Simulation summary

Ti₆Zn₂C (Fm3̄m, #225) by MACE-MPA-0 (machine-learned potential) => bulk modulus K 115 GPa
chromium disilicide (CrSi₂) (P4/mmm, #123) by DFT (PBEsol) (remark: not the ground state) => density 4.494 g/cm3, mean distance to the closest neighbouring atom 2.379 Å, cell parameter a 2.727 Å, unit cell dimension c 5.374 Å, average Cr-site bond length (8 nearest neighbors) 2.453 Å [expt.: CrSi2 (C40, P6222): density 5 g/cm³ (pycnometry)]
SrPdNiGa₅ (Imm2, #44), shear strain of +6.75% between the [100] and [001] directions by vdW-DF-C09 => mean density of states in a window of roughly ±0.2 eV centred on EF 0.307 states/eV per atom
Ti₄TaCrGe₄ (P3m1, #156) by HSE06 hybrid DFT (remark: doubtful) => formation energy 0.08 eV/atom
TaNbPt₈ (Cmmm, #65) by r2SCAN meta-GGA => formation energy -0.37 eV/atom
LiYO₂ (P4/nmm, #129) by MACE-MPA-0+D3(BJ) (machine-learned potential) => volume 12.5 Å3/atom [expt.: LiYO2 (P21/c): volume 12.87 Å³/atom (diffraction)]
SrFeAl₂ (Cmcm, #63) by MACE-MPA-0 (machine-learned potential) (remark: not the ground state) => bulk modulus K 50 GPa
Fe₆Sc₂N (P4/mmm, #123) by PBEsol+SOC => total magnetic moment per atom 1.05 Bohr magnetons per atom